Computed values

Mo2Se2STe, 2D sheet by r2SCAN → formation energy -0.7 eV per atom
PdAu (R-3m), iron incorporated on the palladium sublattice (FePd), 1 out of 16 by PBE → lattice constant a 2.871 Å, lattice constant c 13.87 Å, mean distance from the doped site to its 12 nearest neighbours 2.827 Å, change in volume per atom -0.403 %
(110) thortveitite-type In2Si2O7 surface, 5.1 Å thick film by LDA → mean distance to the nearest neighbour 1.713 Å, distance between the film's outermost nuclei 4.161 Å, shortest distance between two atoms 1.629 Å
BiSb3Te6 (Cm) by PBE+D3 → theoretical gap between filled and empty levels 0.000 eV
(110) NbW6 surface (C2/m), 4.4 Å thick film by PBE → theoretical band gap 0.0 eV
In2GaAlAs4 (Pmm2) by PET-OMat-S (machine-learned potential) → highest zone-centre vibration of the computed cell 326.6 cm⁻¹
NbSi3C4 (P3m1), gallium incorporated on the silicon sublattice (GaSi) (site 2 of 3), 1 out of 12 by PET-OMat-S (machine-learned potential) → substitution energy 1.4 eV
Nb5CN4 (I4/m), (001) surface, 4.4 Å film by r2SCAN → density of states within about 0.2 eV of the Fermi level 0.375 states/eV per atom
(100) TiO2-II surface (Pbcn), 6.9 Å thick film by revPBE (remark: doubtful: it includes the strain energy of another functional's geometry) → surface energy 0.9 J/m² [expt.: TiO2 (rutile, P42/mnm): mean surface energy 2.2 J/m² (surface enthalpy)]
(11-20) ordered In0.5Ga0.5N surface (R3m), 8.5 Å thick film by HSE06@PBE → theoretical smallest direct gap 1.446 eV [expt.: In0.5Ga0.5N (alloy, wurtzite, P63mc): band gap 1.75 eV (film, 295 K, optical absorption)]
(010) ordered Sn0.25Si0.75 surface (Fmm2), 9.6 Å film with H-terminated surfaces by RPBE → electron affinity 3.5 eV
Ti2N2O (Cc) by PBEsol → hole mass (harmonic mean over directions) 1.056 m_e, shear modulus (Hill average) 96.90 GPa, Young's modulus (Hill average) 255.1 GPa, Poisson's ratio (Hill average) 0.317, longitudinal speed of sound in a polycrystal 8.945 km/s